Relaxed structures from a DFT study of Nb on Pb's site in Pb2ZrTiO6 (R3m)

They can include metastable forms and reference structures, such as a clean host or a free molecule. Learned potentials proposed many of the starting structures, and made any amorphous part.

A periodic cell (NbO36Pb11Ti6Zr6, charge +3), relaxed in r2SCAN:
60
Lattice="5.7339 -6.621 -4.7477 -2.867 8.2762 -4.7477 5.7339 6.621 4.7477" pbc="T T T"
O 4.186 2.48 -7.644
Ti 2.837 1.666 -6.218
O 2.759 3.415 -5.474
O 4.381 1.031 -5.295
O 7.253 5.908 -5.328
O 1.517 6.027 -5.294
O 5.509 -1.643 -5.227
O 4.442 5.629 -5.177
Pb 5.565 3.38 -5.089
Pb 2.981 -1.501 -4.894
Pb 2.978 8.091 -4.709
Zr 5.887 -0.034 -3.998
Zr 2.658 4.883 -3.915
Zr 8.468 4.972 -3.845
O 4.029 -0.323 -2.953
O 3.545 3.187 -2.956
O 6.771 4.152 -2.943
O 1.027 4.349 -2.873
O 1.47 8.882 -2.873
O 7.192 8.931 -2.854
O 3.132 -3.11 -2.807
O 7.152 -1.012 -2.777
O 3.082 6.569 -2.821
O 8.685 6.658 -2.756
O 4.246 9.088 -2.827
O 5.648 1.65 -2.643
Pb -0.169 6.62 -2.571
Pb 5.704 -3.303 -2.509
Pb 8.874 1.649 -2.486
Pb 5.623 6.817 -2.505
Nb 3.771 1.492 -2.172
Ti 2.771 -1.666 -1.521
Ti 8.565 -1.618 -1.467
Ti 0.097 3.28 -1.49
Ti 2.857 8.325 -1.498
Ti 5.978 3.38 -1.419
O 2.88 0.264 -0.8
O 4.435 2.348 -0.557
O 1.552 2.676 -0.562
O 5.536 4.947 -0.552
O 2.787 9.969 -0.592
O 8.537 -0.021 -0.478
O 10.156 2.34 -0.495
O 7.334 2.711 -0.489
O 1.545 7.404 -0.471
O 4.352 7.575 -0.514
O 7.266 7.394 -0.447
O 4.432 12.44 -0.403
Pb 11.354 0.022 -0.078
Pb 2.987 4.997 -0.073
Pb 5.508 9.913 -0.052
Zr 2.835 1.64 0.891
Zr 8.643 1.723 0.919
Zr 5.806 6.651 0.898
O 3.061 3.352 1.937
O 4.163 5.845 1.887
O 5.719 8.393 1.932
O 4.116 10.557 1.927
O 7.136 5.568 1.953
Pb 5.585 3.398 2.265

A periodic cell (NbO36Pb11Ti6Zr6, charge +1, atomic moments summing to 1.6 μB), relaxed in r2SCAN with forces of up to 0.18 eV/Å left:
60
Lattice="5.7339 -6.621 -4.7477 -2.867 8.2762 -4.7477 5.7339 6.621 4.7477" pbc="T T T"
O 4.144 2.513 -7.662
Ti 2.845 1.645 -6.256
O 4.367 0.933 -5.365
O 2.78 3.34 -5.366
O 7.264 5.913 -5.363
O 1.546 5.961 -5.351
O 5.605 -1.727 -5.215
O 4.458 5.634 -5.152
Pb 2.951 -1.585 -4.866
Pb 5.61 3.309 -4.88
Pb 2.902 8.154 -4.776
Zr 5.82 -0.042 -3.923
Zr 2.79 4.886 -3.861
Zr 8.523 4.972 -3.875
O 3.143 -3.122 -2.895
O 3.999 -0.383 -2.909
O 6.853 4.233 -2.931
O 1.107 4.29 -2.912
O 5.685 1.71 -2.794
O 3.994 3.619 -2.773
O 3.025 6.633 -2.822
O 8.665 6.706 -2.844
O 1.418 8.878 -2.842
O 7.172 8.976 -2.85
O 4.187 9.157 -2.848
O 7.089 -0.994 -2.705
Pb 5.679 -3.354 -2.467
Pb 8.86 1.658 -2.505
Pb -0.081 6.647 -2.524
Pb 5.662 6.755 -2.504
Nb 3.62 1.556 -2.121
Ti 2.825 -1.647 -1.52
Ti 8.551 -1.647 -1.482
Ti 0.131 3.264 -1.53
Ti 5.821 3.328 -1.511
Ti 2.846 8.303 -1.503
O 1.7 2.539 -0.797
O 2.868 0.091 -0.662
O 7.287 2.69 -0.554
O 5.504 4.996 -0.597
O 2.762 9.946 -0.568
O 8.537 -0.017 -0.499
O 10.198 2.321 -0.534
O 1.504 7.371 -0.49
O 7.236 7.361 -0.521
O 4.327 7.572 -0.547
O 4.437 12.366 -0.481
O 4.467 2.37 -0.408
Pb 11.372 0.014 -0.08
Pb 3.011 5.002 -0.109
Pb 5.584 9.932 -0.076
Zr 2.85 1.651 0.883
Zr 8.595 1.702 0.86
Zr 5.793 6.623 0.864
O 2.984 3.397 1.903
O 7.105 5.537 1.917
O 4.128 5.866 1.854
O 5.687 8.396 1.853
O 4.178 10.597 1.935
Pb 5.633 3.381 2.251

A periodic cell (NbO36Pb11Ti6Zr6, charge +2, atomic moments summing to 0.8 μB), relaxed in r2SCAN with forces of up to 0.13 eV/Å left:
60
Lattice="5.7339 -6.621 -4.7477 -2.867 8.2762 -4.7477 5.7339 6.621 4.7477" pbc="T T T"
O 4.175 2.489 -7.619
Ti 2.869 1.628 -6.227
O 2.714 3.349 -5.38
O 4.342 0.971 -5.278
O 7.279 5.912 -5.348
O 1.532 5.987 -5.311
O 5.535 -1.692 -5.228
O 4.466 5.603 -5.178
Pb 2.99 -1.582 -4.908
Pb 5.652 3.314 -4.931
Pb 2.913 8.104 -4.759
Zr 5.896 -0.077 -3.965
Zr 8.551 4.982 -3.875
Zr 2.82 4.844 -3.846
O 3.135 -3.128 -2.855
O 4.05 -0.408 -2.924
O 6.86 4.174 -2.94
O 1.126 4.287 -2.877
O 1.444 8.848 -2.899
O 7.177 8.974 -2.87
O 7.16 -1.038 -2.76
O 4.001 3.488 -2.827
O 3.043 6.598 -2.828
O 8.647 6.689 -2.803
O 4.214 9.108 -2.83
O 5.669 1.637 -2.743
Pb 5.677 -3.382 -2.455
Pb 8.873 1.663 -2.517
Pb 0.006 6.639 -2.535
Pb 5.697 6.814 -2.506
Nb 3.728 1.445 -2.194
Ti 2.821 -1.683 -1.526
Ti 8.571 -1.649 -1.474
Ti 0.103 3.265 -1.503
Ti 5.882 3.387 -1.503
Ti 2.893 8.315 -1.506
O 2.892 0.193 -0.773
O 1.555 2.606 -0.6
O 5.529 4.956 -0.575
O 2.748 9.944 -0.586
O 8.547 -0.035 -0.491
O 10.135 2.34 -0.535
O 4.396 2.353 -0.549
O 7.265 2.686 -0.535
O 1.498 7.364 -0.527
O 7.215 7.369 -0.523
O 4.33 7.561 -0.526
O 4.446 12.398 -0.443
Pb 11.353 0.019 -0.067
Pb 3.032 4.964 -0.091
Pb 5.649 9.919 -0.052
Zr 2.838 1.641 0.886
Zr 8.596 1.706 0.862
Zr 5.819 6.63 0.889
O 3.078 3.366 1.902
O 7.143 5.548 1.927
O 4.169 5.847 1.866
O 5.711 8.387 1.896
O 4.173 10.576 1.928
Pb 5.609 3.39 2.248

A periodic cell (NbO78Pb25Ti13Zr13, charge +3), relaxed in r2SCAN:
130
Lattice="11.4679 -3.3105 4.7477 8.6009 1.6552 -9.4954 2.867 8.2762 9.4954" pbc="T T T"
O 9.88 2.57 -7.668
Ti 8.605 1.643 -6.271
O 10.163 1.014 -5.402
O 8.384 3.334 -5.42
O 7.253 0.731 -5.293
O 12.959 0.804 -5.188
Pb 11.576 3.281 -5.012
Zr 11.492 0.037 -3.907
Zr 17.24 -0.024 -3.892
Zr 8.536 4.903 -3.904
O 18.638 -1.058 -2.894
O 15.589 -0.719 -2.876
O 9.622 -0.07 -2.865
O 5.725 1.772 -2.947
O 12.658 4.192 -2.921
O 12.821 -0.959 -2.785
O 17.347 1.727 -2.846
O 9.505 3.396 -2.825
O 11.415 1.763 -2.731
Pb 11.463 6.739 -2.477
Pb 14.559 1.54 -2.443
Nb 9.259 1.67 -1.989
Ti 5.776 3.321 -1.602
Ti 14.358 -1.701 -1.482
Ti 11.747 3.342 -1.506
Ti 17.226 3.332 -1.468
O 7.649 2.389 -1.033
O 2.813 -0.025 -0.559
O 8.635 0.066 -0.561
O 18.753 2.626 -0.566
O 11.282 4.91 -0.602
O 12.984 7.33 -0.555
O 10.102 7.55 -0.558
O 14.271 -0.031 -0.502
O 10.266 2.198 -0.483
O 4.571 2.281 -0.481
O 15.906 2.338 -0.51
O 13.079 2.65 -0.531
O 17.105 4.957 -0.518
Pb 17.274 -0.095 -0.165
Pb 5.669 0.025 -0.072
Pb 8.61 5.021 -0.066
Pb 11.636 -0.137 -0.036
Pb 14.437 4.99 0.016
Zr 14.407 1.637 0.941
Zr 2.89 1.675 0.851
Zr 11.497 6.601 0.871
Zr 17.221 6.647 0.932
Zr 8.601 1.604 0.998
O 18.307 0.982 1.751
O 8.679 3.427 1.83
O 11.586 -1.568 1.897
O 4.245 0.587 1.925
O 6.94 0.93 1.855
O 12.737 0.923 1.88
O 20.241 3.296 1.915
O 3.025 3.369 1.943
O 14.483 3.412 1.896
O 18.66 5.544 1.87
O 12.928 5.615 1.917
O 9.916 5.853 1.884
O 11.63 8.349 1.885
O 10.002 0.665 2.01
O 7.225 5.71 1.962
O 15.655 5.854 1.951
O 15.715 0.666 2.119
Pb 14.298 8.363 2.242
Pb 8.694 -1.661 2.314
Pb 14.466 -1.692 2.269
Pb 11.546 3.316 2.321
Pb 5.701 3.38 2.282
Pb 17.231 3.358 2.279
Pb 8.62 8.205 2.283
Ti 5.761 -0.012 3.26
Ti 11.527 0.02 3.271
Ti 8.612 4.952 3.25
Ti 14.346 4.981 3.297
Ti 20.072 4.958 3.262
O 10.16 -0.958 4.227
O 7.257 -0.665 4.195
O 13.045 -0.696 4.162
O 5.549 1.669 4.173
O 7.265 4.026 4.229
O 12.992 3.994 4.197
O 18.714 4.04 4.212
O 4.384 4.238 4.215
O 15.82 4.179 4.21
O 10.149 4.252 4.186
O 8.59 6.592 4.213
O 19.927 6.616 4.168
O 17.312 1.519 4.281
O 11.408 1.643 4.254
O 1.559 3.948 4.271
O 14.166 6.595 4.319
Pb 11.357 6.599 4.608
Pb 8.683 1.65 4.735
Pb 14.313 1.703 4.721
Pb 5.742 6.62 4.707
Pb 17.204 6.598 4.724
Zr 5.771 3.29 5.618
Zr 17.219 3.284 5.638
Zr 8.646 8.262 5.643
Zr 11.492 3.353 5.669
O 9.906 2.578 6.649
O 17.293 5.085 6.609
O 11.746 5.196 6.584
O 4.306 7.245 6.649
O 7.025 7.486 6.622
O 7.182 2.29 6.666
O 12.946 2.346 6.679
O 15.668 2.491 6.658
O 5.905 5.025 6.65
O 9.999 7.213 6.704
Pb 11.475 -0.011 7.008
Pb 14.373 4.904 7.042
Pb 8.511 4.995 7.036
Ti 14.343 1.625 8.046
Ti 5.741 6.606 8.006
Ti 11.425 6.629 8.022
O 18.697 5.822 8.892
O 13.029 5.953 8.859
O 14.252 3.285 8.964
O 10.184 5.733 9.027
O 15.869 5.687 8.99
O 7.255 5.881 8.958
Pb 11.45 3.25 9.468
Zr 14.337 4.956 10.372
O 12.761 4.166 11.374
O 8.737 6.703 11.467
Pb 14.357 4.971 14.179

A periodic cell (NbO78Pb25Ti13Zr13, charge +1, atomic moments summing to 1.6 μB), relaxed in r2SCAN:
130
Lattice="11.4679 -3.3105 4.7477 8.6009 1.6552 -9.4954 2.867 8.2762 9.4954" pbc="T T T"
O 9.9 2.576 -7.632
Ti 8.621 1.655 -6.241
O 8.458 3.335 -5.365
O 7.268 0.709 -5.299
O 12.975 0.783 -5.274
O 10.14 1.007 -5.339
Pb 11.505 3.263 -4.908
Zr 11.566 -0.067 -3.96
Zr 17.243 0.002 -3.875
Zr 8.602 4.864 -3.847
O 18.665 -1.026 -2.889
O 15.626 -0.724 -2.875
O 9.786 -0.421 -2.914
O 17.362 1.752 -2.861
O 12.668 4.19 -2.94
O 12.909 -1.021 -2.843
O 11.496 1.664 -2.8
O 5.79 1.773 -2.846
O 9.823 3.578 -2.817
Pb 11.497 6.737 -2.461
Pb 14.482 1.616 -2.443
Nb 9.479 1.513 -2.16
Ti 14.353 -1.673 -1.501
Ti 5.845 3.276 -1.503
Ti 17.25 3.342 -1.486
Ti 11.566 3.356 -1.516
O 8.614 0.161 -0.725
O 2.817 0.001 -0.554
O 14.253 -0.005 -0.56
O 15.881 2.362 -0.564
O 7.332 2.634 -0.605
O 13.012 2.627 -0.585
O 18.742 2.609 -0.551
O 11.338 4.999 -0.621
O 17.13 4.978 -0.553
O 10.127 7.586 -0.563
O 4.417 2.4 -0.532
O 13.004 7.366 -0.546
O 10.181 2.396 -0.433
Pb 11.544 -0.059 -0.007
Pb 5.699 -0.006 -0.047
Pb 17.162 0.016 -0.047
Pb 8.62 4.949 -0.035
Pb 14.375 5.02 -0.032
Zr 2.889 1.679 0.868
Zr 8.61 1.663 0.9
Zr 14.343 1.683 0.881
Zr 11.481 6.621 0.872
Zr 17.236 6.622 0.894
O 7.025 0.859 1.849
O 18.393 0.973 1.845
O 11.625 -1.556 1.887
O 10.037 0.627 1.899
O 4.315 0.651 1.882
O 15.743 0.668 1.897
O 12.754 0.93 1.895
O 20.261 3.331 1.891
O 3.026 3.414 1.908
O 8.736 3.404 1.913
O 14.512 3.427 1.882
O 7.203 5.632 1.903
O 12.926 5.607 1.862
O 18.691 5.604 1.869
O 9.911 5.858 1.888
O 15.629 5.894 1.885
O 11.655 8.366 1.89
Pb 14.324 8.305 2.24
Pb 8.653 -1.63 2.303
Pb 14.449 -1.561 2.293
Pb 17.219 3.247 2.288
Pb 5.749 3.345 2.307
Pb 11.489 3.335 2.312
Pb 8.61 8.268 2.306
Ti 5.775 0.001 3.241
Ti 14.363 4.952 3.249
Ti 20.091 4.963 3.249
Ti 11.494 0.026 3.262
Ti 8.619 4.97 3.268
O 10.132 -0.945 4.193
O 7.256 -0.704 4.182
O 12.999 -0.694 4.178
O 5.626 1.668 4.159
O 11.356 1.666 4.211
O 17.116 1.665 4.188
O 7.254 4.05 4.225
O 12.995 4.011 4.18
O 18.722 4.056 4.192
O 4.402 4.252 4.177
O 10.129 4.276 4.209
O 15.838 4.265 4.205
O 8.524 6.625 4.185
O 14.185 6.62 4.188
O 19.944 6.617 4.178
Pb 11.491 -3.296 4.708
Pb 8.647 1.68 4.722
Pb 14.393 1.657 4.7
Pb 5.787 6.641 4.708
Pb 17.311 6.558 4.683
Pb 11.406 6.65 4.657
Zr 5.739 3.298 5.63
Zr 17.23 3.295 5.62
Zr 8.657 8.316 5.648
Zr 11.504 3.339 5.651
O 7.183 2.304 6.645
O 9.912 2.567 6.633
O 15.642 2.557 6.638
O 5.883 5.034 6.647
O 11.735 5.139 6.62
O 17.385 5.074 6.613
O 10.023 7.198 6.62
O 4.337 7.273 6.637
O 7.059 7.475 6.61
O 12.934 2.335 6.673
Pb 14.374 4.884 7.047
Pb 8.524 5.048 7.02
Pb 11.479 0.003 7.052
Ti 14.351 1.635 8.028
Ti 11.474 6.627 7.979
Ti 5.747 6.655 7.996
O 14.232 3.306 8.945
O 15.877 5.674 8.947
O 7.266 5.908 8.931
O 18.72 5.884 8.922
O 13.016 5.985 8.904
O 13.029 0.662 9.004
O 10.162 5.809 8.99
Pb 11.485 3.219 9.484
Zr 14.358 4.98 10.372
O 12.792 4.179 11.372
O 8.726 6.709 11.408

A periodic cell (NbO78Pb25Ti13Zr13, charge -1), relaxed in r2SCAN:
130
Lattice="11.4679 -3.3105 4.7477 8.6009 1.6552 -9.4954 2.867 8.2762 9.4954" pbc="T T T"
O 9.879 2.523 -7.633
Ti 8.619 1.636 -6.251
O 12.929 0.735 -5.369
O 10.11 0.941 -5.38
O 8.461 3.328 -5.38
O 7.23 0.717 -5.316
O 15.773 0.898 -5.283
Pb 11.527 3.249 -4.921
Zr 11.552 -0.101 -3.994
Zr 17.214 -0.006 -3.882
Zr 8.579 4.829 -3.849
O 11.594 1.727 -3.024
O 18.654 -1.001 -2.901
O 15.616 -0.8 -2.902
O 9.812 -0.464 -2.916
O 9.838 3.582 -2.859
O 12.66 4.229 -2.94
O 12.884 -0.972 -2.797
O 17.308 1.735 -2.837
O 5.75 1.762 -2.813
O 6.938 4.242 -2.839
Pb 11.531 6.589 -2.467
Pb 14.443 1.607 -2.436
Nb 9.689 1.484 -2.082
Ti 11.471 3.209 -1.567
Ti 14.38 -1.696 -1.519
Ti 5.78 3.284 -1.477
Ti 17.205 3.33 -1.484
O 8.559 0.217 -0.757
O 2.788 0.015 -0.578
O 14.352 -0.033 -0.577
O 4.273 2.448 -0.57
O 12.936 2.469 -0.568
O 11.269 5.049 -0.634
O 17.099 4.984 -0.577
O 12.968 7.394 -0.555
O 10.079 7.601 -0.553
O 15.831 2.402 -0.546
O 18.692 2.577 -0.539
O 7.073 2.65 -0.37
O 9.9 2.689 -0.379
Pb 11.535 -0.027 -0.225
Pb 8.746 4.869 -0.112
Pb 5.683 0.01 -0.049
Pb 17.109 0.015 -0.024
Pb 14.369 4.955 -0.034
Zr 11.471 6.574 0.847
Zr 8.579 1.649 0.897
Zr 14.272 1.642 0.889
Zr 2.841 1.675 0.874
O 10.083 0.647 1.81
O 4.321 0.693 1.847
O 18.665 5.601 1.846
O 15.621 5.863 1.842
O 15.745 0.674 1.858
O 7.025 0.803 1.888
O 20.233 3.308 1.904
O 3.011 3.408 1.92
O 14.479 3.41 1.86
O 12.926 5.62 1.857
O 9.897 5.805 1.871
O 11.56 8.351 1.87
O 12.791 0.89 2.026
O 8.703 3.355 2.033
O 7.167 5.624 1.951
O 11.532 -1.64 2.067
Pb 14.337 8.253 2.222
Pb 8.693 -1.653 2.286
Pb 14.392 -1.578 2.302
Pb 17.19 3.247 2.282
Pb 5.716 3.297 2.302
Pb 11.388 3.285 2.333
Pb 8.668 8.233 2.309
Ti 5.763 -0.035 3.231
Ti 11.479 -0.004 3.232
Ti 14.333 4.916 3.235
Ti 20.09 4.94 3.232
Ti 8.57 4.951 3.262
O 19.94 6.625 4.147
O 10.004 -0.845 4.197
O 5.58 1.652 4.163
O 11.252 1.692 4.202
O 17.009 1.695 4.171
O 12.972 4.005 4.184
O 18.663 4.098 4.174
O 4.37 4.27 4.18
O 10.124 4.307 4.238
O 15.811 4.255 4.181
O 8.549 6.633 4.179
O 14.194 6.594 4.153
O 12.902 -0.704 4.258
O 7.236 4.072 4.272
Pb 17.336 6.504 4.645
Pb 11.361 6.609 4.64
Pb 8.672 1.642 4.706
Pb 14.374 1.639 4.69
Pb 5.759 6.64 4.697
Zr 5.724 3.282 5.631
Zr 17.241 3.259 5.616
Zr 11.481 3.328 5.652
Zr 8.65 8.323 5.651
O 9.893 2.541 6.635
O 15.61 2.576 6.626
O 11.719 5.127 6.641
O 17.313 5.061 6.59
O 10.022 7.182 6.598
O 4.341 7.3 6.608
O 7.059 7.461 6.597
O 7.156 2.303 6.663
O 12.904 2.314 6.664
O 5.84 5.034 6.657
Pb 14.419 4.868 7.035
Pb 8.499 5.058 6.997
Pb 11.419 -0.001 7.057
Ti 14.32 1.639 8.025
Ti 5.721 6.647 7.979
Ti 11.467 6.647 7.959
O 14.19 3.328 8.922
O 15.882 5.643 8.936
O 18.717 5.847 8.917
O 7.239 5.913 8.91
O 13.01 6.051 8.921
O 12.983 0.711 9.01
O 10.149 5.825 8.973
Pb 2.862 8.242 9.446
Pb 11.511 3.187 9.488
Zr 8.631 4.961 10.357
Zr 14.353 5.017 10.379
O 12.749 4.188 11.333
O 8.673 6.703 11.371

A periodic cell (NbO78Pb25Ti13Zr13, atomic moments summing to 0.7 μB), relaxed in r2SCAN:
130
Lattice="11.4679 -3.3105 4.7477 8.6009 1.6552 -9.4954 2.867 8.2762 9.4954" pbc="T T T"
O 9.88 2.54 -7.625
Ti 8.61 1.642 -6.241
O 8.436 3.334 -5.38
O 7.226 0.72 -5.311
O 12.933 0.757 -5.344
O 10.103 0.978 -5.333
Pb 11.541 3.246 -4.935
Zr 11.547 -0.095 -3.98
Zr 17.21 -0.01 -3.873
Zr 8.572 4.846 -3.855
O 12.917 -1.007 -2.857
O 18.654 -1.017 -2.903
O 15.626 -0.777 -2.866
O 9.828 -0.458 -2.879
O 11.607 1.697 -2.932
O 17.352 1.741 -2.856
O 9.8 3.547 -2.856
O 12.638 4.25 -2.945
O 5.761 1.769 -2.82
Pb 11.511 6.605 -2.455
Pb 14.417 1.606 -2.428
Nb 9.651 1.536 -2.116
Ti 11.497 3.252 -1.56
Ti 14.348 -1.685 -1.507
Ti 5.793 3.281 -1.48
Ti 17.213 3.333 -1.486
O 8.623 0.195 -0.723
O 2.819 -0.001 -0.557
O 14.263 -0.025 -0.563
O 4.317 2.434 -0.552
O 15.846 2.375 -0.559
O 12.963 2.539 -0.579
O 11.262 5.046 -0.639
O 17.114 4.976 -0.567
O 18.705 2.589 -0.541
O 12.977 7.381 -0.546
O 10.08 7.6 -0.532
O 7.16 2.645 -0.447
O 10.018 2.574 -0.355
Pb 8.709 4.873 -0.063
Pb 11.525 -0.12 -0.002
Pb 5.667 0 -0.043
Pb 17.122 0.013 -0.026
Pb 14.348 4.982 -0.036
Zr 8.573 1.647 0.907
Zr 2.848 1.667 0.869
Zr 14.295 1.668 0.881
Zr 11.461 6.59 0.856
Zr 17.221 6.615 0.875
O 11.567 -1.581 1.892
O 10.043 0.637 1.877
O 4.312 0.689 1.866
O 15.731 0.668 1.87
O 7.008 0.82 1.88
O 12.754 0.874 1.924
O 18.391 0.947 1.887
O 20.245 3.314 1.902
O 2.995 3.406 1.913
O 14.481 3.412 1.88
O 7.181 5.631 1.94
O 12.913 5.601 1.854
O 18.67 5.601 1.854
O 9.901 5.812 1.888
O 15.614 5.869 1.857
O 11.599 8.352 1.889
O 8.698 3.375 1.99
Pb 14.326 8.261 2.232
Pb 8.659 -1.67 2.296
Pb 14.404 -1.576 2.302
Pb 17.196 3.249 2.292
Pb 5.716 3.302 2.304
Pb 11.409 3.321 2.323
Pb 8.621 8.25 2.315
Ti 5.762 -0.028 3.237
Ti 14.334 4.925 3.243
Ti 11.466 0.015 3.266
Ti 20.082 4.94 3.253
Ti 8.578 4.955 3.27
O 10.073 -0.935 4.179
O 7.205 -0.738 4.203
O 12.93 -0.735 4.195
O 5.589 1.653 4.169
O 11.314 1.657 4.209
O 17.027 1.683 4.178
O 12.969 4.012 4.187
O 18.671 4.067 4.18
O 4.376 4.246 4.167
O 10.119 4.282 4.225
O 15.809 4.261 4.201
O 8.533 6.626 4.191
O 14.179 6.61 4.154
O 19.923 6.615 4.167
O 7.232 4.065 4.259
Pb 14.391 1.647 4.7
Pb 8.63 1.668 4.729
Pb 17.298 6.519 4.676
Pb 5.793 6.631 4.711
Pb 11.368 6.619 4.655
Zr 5.718 3.292 5.635
Zr 17.235 3.266 5.624
Zr 11.488 3.334 5.66
Zr 8.651 8.326 5.658
O 9.892 2.55 6.631
O 15.615 2.554 6.623
O 5.841 5.039 6.65
O 11.708 5.132 6.629
O 17.338 5.054 6.614
O 10.033 7.207 6.611
O 4.354 7.307 6.633
O 7.071 7.45 6.611
O 7.158 2.294 6.65
O 12.91 2.329 6.68
Pb 11.427 -0.009 7.049
Pb 14.382 4.871 7.046
Pb 8.535 5.07 7.019
Ti 14.32 1.619 8.023
Ti 5.727 6.642 7.992
Ti 11.476 6.657 7.978
O 14.214 3.311 8.933
O 15.839 5.688 8.938
O 7.244 5.896 8.921
O 18.692 5.855 8.934
O 12.995 5.997 8.92
O 13 0.683 9.016
O 10.139 5.828 8.977
Pb 11.469 3.198 9.487
Pb 2.858 8.25 9.464
Zr 14.346 4.939 10.378
O 12.754 4.184 11.372
O 8.676 6.703 11.386

A periodic cell (NbO78Pb25Ti13Zr13, charge +2, atomic moments summing to 0.8 μB), relaxed in r2SCAN:
130
Lattice="11.4679 -3.3105 4.7477 8.6009 1.6552 -9.4954 2.867 8.2762 9.4954" pbc="T T T"
O 9.903 2.54 -7.66
Ti 8.593 1.648 -6.255
O 10.146 1.001 -5.385
O 8.46 3.326 -5.374
O 7.254 0.713 -5.294
O 12.96 0.807 -5.212
Pb 11.492 3.292 -4.968
Zr 11.535 -0.035 -3.954
Zr 17.235 -0.007 -3.878
Zr 8.598 4.849 -3.841
O 9.664 -0.3 -2.956
O 18.66 -1.012 -2.883
O 15.592 -0.722 -2.889
O 17.313 1.742 -2.854
O 5.744 1.763 -2.894
O 12.634 4.131 -2.946
O 12.852 -0.992 -2.809
O 9.717 3.528 -2.751
O 11.326 1.655 -2.717
Pb 11.465 6.787 -2.47
Pb 14.528 1.583 -2.443
Nb 9.338 1.511 -2.101
Ti 14.34 -1.682 -1.491
Ti 5.875 3.249 -1.523
Ti 17.241 3.338 -1.47
Ti 11.613 3.372 -1.502
O 7.499 2.512 -0.838
O 8.645 0.137 -0.696
O 2.818 -0.013 -0.555
O 12.995 2.626 -0.566
O 18.729 2.591 -0.558
O 11.318 4.965 -0.597
O 10.096 7.561 -0.558
O 14.259 -0.017 -0.536
O 4.505 2.338 -0.499
O 10.172 2.333 -0.48
O 15.867 2.364 -0.542
O 17.123 4.965 -0.535
O 12.971 7.367 -0.544
Pb 5.661 -0.004 -0.059
Pb 17.19 -0.023 -0.071
Pb 8.613 4.962 -0.062
Pb 11.554 -0.048 -0.023
Pb 14.388 4.996 0.005
Zr 2.882 1.69 0.854
Zr 8.594 1.657 0.935
Zr 14.369 1.655 0.907
Zr 11.475 6.616 0.88
Zr 17.211 6.622 0.919
O 6.975 0.876 1.825
O 18.353 0.961 1.795
O 11.591 -1.555 1.891
O 4.266 0.608 1.904
O 10.013 0.652 1.93
O 12.735 0.925 1.884
O 20.216 3.31 1.905
O 2.993 3.389 1.93
O 8.649 3.422 1.876
O 14.45 3.414 1.891
O 12.92 5.624 1.887
O 18.683 5.594 1.869
O 7.204 5.688 1.935
O 9.907 5.839 1.898
O 15.633 5.85 1.928
O 11.614 8.361 1.891
O 15.737 0.664 1.976
Pb 14.286 8.39 2.22
Pb 8.635 -1.631 2.307
Pb 14.467 -1.591 2.281
Pb 17.239 3.24 2.296
Pb 11.546 3.318 2.313
Pb 5.739 3.383 2.315
Pb 8.594 8.22 2.299
Ti 5.756 0.002 3.247
Ti 11.493 0.018 3.261
Ti 8.61 4.962 3.263
Ti 14.351 4.963 3.268
Ti 20.069 4.964 3.256
O 10.134 -0.945 4.208
O 7.253 -0.691 4.169
O 13.019 -0.701 4.159
O 17.235 1.587 4.223
O 5.604 1.669 4.153
O 11.382 1.651 4.228
O 12.962 4.005 4.18
O 7.222 4.052 4.229
O 18.69 4.067 4.194
O 4.366 4.223 4.199
O 10.095 4.236 4.209
O 15.794 4.188 4.211
O 8.534 6.616 4.194
O 19.929 6.621 4.174
O 14.153 6.586 4.274
Pb 11.396 6.65 4.633
Pb 8.633 1.679 4.733
Pb 14.341 1.683 4.714
Pb 5.757 6.621 4.705
Pb 17.267 6.574 4.706
Zr 5.728 3.286 5.632
Zr 11.485 3.336 5.65
Zr 17.22 3.283 5.626
Zr 8.635 8.28 5.641
O 9.907 2.548 6.644
O 17.324 5.077 6.606
O 11.724 5.161 6.602
O 4.304 7.263 6.644
O 7.029 7.459 6.611
O 7.172 2.313 6.653
O 12.935 2.341 6.669
O 15.651 2.507 6.655
O 5.855 5.021 6.655
O 9.985 7.193 6.66
Pb 14.381 4.888 7.044
Pb 8.487 5.023 7.03
Pb 11.455 0.008 7.05
Ti 14.337 1.633 8.036
Ti 5.726 6.638 7.999
Ti 11.44 6.59 7.978
O 7.239 5.878 8.944
O 18.694 5.852 8.903
O 13.011 5.973 8.875
O 13.014 0.648 9.018
O 14.236 3.295 8.952
O 15.865 5.674 8.965
O 10.16 5.782 9.009
Pb 11.457 3.212 9.49
Zr 14.338 4.988 10.368
O 12.786 4.146 11.372
O 8.714 6.697 11.438
Pb 14.347 4.978 14.19
